Calculated properties

Crystal & Space group & System & Theory & Mean atomic volume [Å^3/atom] & experiment \\
\hline
cubic intermetallic AgSn2 & Fm-3m, No. 225 & - & CHGNet 0.3.0 (machine-learned potential) & 26.6 & - \\
orthorhombic PbAs2S4 & Pnma, No. 62 & (010) biaxial strain, ε = +0.75% & DFT-PBE & 23.9 & unstrained PbAs2S4 (Pnma): volume = 23.16 Å³/atom (diffraction) \\
SiO2 & P6222 & +2% biaxial strain in the (11-20) plane & PET-OMat-S (machine-learned potential) & 14.3 & unstrained SiO2 (P6222): volume = 13.23 Å³/atom (diffraction) \\
Rb2PtC2 & P-3m1 & - & DFT-PBEsol & 25.7 & volume = 26.08 Å³/atom (diffraction) \\
TiAlN2 & P4/mmm & - & DFT-r2SCAN & 9.0 & - \\
orthorhombic zirconium germanate (ZrGeO4) & Cmmm, No. 65 & - & rigid-ion Morse (force field) & 11.1 & ZrGeO4 (I41/a): volume = 10.41 Å³/atom (diffraction) \\
orthorhombic ordered InP0.5As0.5 & Pmn21, No. 31 & - & PET-OMAD-S (machine-learned potential) & 26.8 & - \\
SrMgFeH6 & F-43m & - & DFT-PBE & 9.5 & - \\
tetragonal niobium tungsten oxide NbWO5 & I4mm, No. 107 & - & DFT-PBE & 18.6 & - \\
monoclinic intermetallic Mg10TlGa & C2, No. 5 & - & SevenNet-l3i5 (machine-learned potential) & 22.5 & - \\
B2 NiAl & Pm-3m & - & EAM (force field) & 13.3 & volume = 11.96 Å³/atom (diffraction) \\
β-silicon tetrabromide & - & - & PET-MAD-S 1.6+D3(BJ) (machine-learned potential) & 33.2 & volume = 33.91 Å³/atom (147 K, diffraction) \\
WP & P-6m2 & - & DFT-r2SCAN & 14.5 & WP (Pnma): volume = 14.39 Å³/atom (diffraction) \\
monoclinic gallium aluminum arsenide Ga2Al5As7 & C2, No. 5 & C2 atomic arrangement with 52% mixed pairs & MACE-MPA-0+D3(BJ) (machine-learned potential) & 22.8 & - \\
tetragonal LaOCl & P4/nmm & - & PBEsol+SOC & 18.9 & volume = 19.47 Å³/atom (293 K, diffraction) \\
trigonal WMo3S3Se5 & P3m1, No. 156 & (0001) biaxial strain, ε = +3% & PBE+D3(BJ) & 19.7 & - \\